When C2Cl16Si6 (P-1) (at 1.5 GPa) is calculated with DFT (LDA) (remark: doubtful), the hole effective mass m$_{h}$* harmonically averaged over directions is 3.072 m0.

We ran DFT (LDA) on CH$_{4}$P$_{2}$Te (P2$_{1}$2$_{1}$2, No. 18) (under an applied pressure of 0.5 GPa) and found that its DOS within ~0.4 eV of E$_{F}$ is 0.130 states/eV per atom.

We ran r²SCAN+D3(BJ) on indium selenide bromide (P2$_{1}$/m, No. 11) and found that its calculated lowest direct band-gap energy E$_{dir}$ is 1.915 eV.

We ran PET-OMat-S (machine-learned potential) on Nb$_{4}$MoIr$_{3}$ (I4/mmm, No. 139) (remark: without LO-TO splitting) and found that its highest optical phonon frequency at Γ is 252 cm⁻¹.

When MoSeTe (Pm) (-1.5% biaxial strain in the (001) plane) is calculated with r²SCAN+D3(BJ), the volume is 23.0 Å^3/atom.

When Sr$_{2}$TeI$_{2}$ (R$\bar{3}$m, No. 166) is calculated with r²SCAN+D3(BJ), the E$_{f}$ is -2.15 eV/atom.

When WCoRu3 (Cm) is calculated with DFT-PBEsol, the volume is 13.2 Å^3/atom.

When Y$_{4}$Al$_{5}$Zn (Amm2, No. 38) (-0.5% [100] uniaxial strain) is calculated with OFR2, the calculated band gap is 0.00 eV.

When In6AlSb7 (R3) is calculated with DFT-r2SCAN, the volume is 34.3 Å^3/atom.

When Fe$_{5}$Pt$_{4}$Ni (Pmmm, No. 47) is calculated with MS1, the DOS within ~0.2 eV of E$_{F}$ is 0.590 states/eV per atom, the degree of spin polarisation around E$_{F}$ is -39.49 % and the largest on-site spin moment is 3.089 μ_B.

When Nb$_{3}$Al$_{2}$Mo$_{3}$ (Immm, No. 71) is calculated with DFT-PBEsol (remark: without LO-TO splitting), the highest optical phonon frequency at Γ is 338 cm⁻¹.

We ran SevenNet-0 (machine-learned potential) on FeRuAu$_{2}$O$_{8}$ (I$\bar{4}$, No. 82) (remark: doubtful: it relaxed to a cell whose proportions differ from the given one's by over 8%) and found that its volume is 11.5 Å^3/atom.

We ran DFT (LDA) on CrNiF$_{6}$ (R$\bar{3}$, No. 148) ((0001)-plane biaxial strain: -3%, cell clamped out of plane) and found that its net magnetization is 0.00 μB/atom.

We ran evGW0@r²SCAN on Ge4SeTe3 (Pmc21) (+3% biaxial strain in the (001) plane, other dimensions held) and found that its calculated band gap is 0.63 eV.

We ran PET-OMAD-S (machine-learned potential) on RuO2 (P42/mnm) (+0.5% biaxial strain in the (110) plane) and found that its volume is 10.4 Å^3/atom. In experiments on unstrained RuO2 (P42/mnm), the volume is 10.45 Å³/atom (diffraction).

When Sr$_{2}$SiGeH$_{12}$ (R$\bar{3}$m, No. 166) ((0001) biaxial strain, ε = +2.4%) is calculated with SOGGA, the electron band mass is 0.30 m0.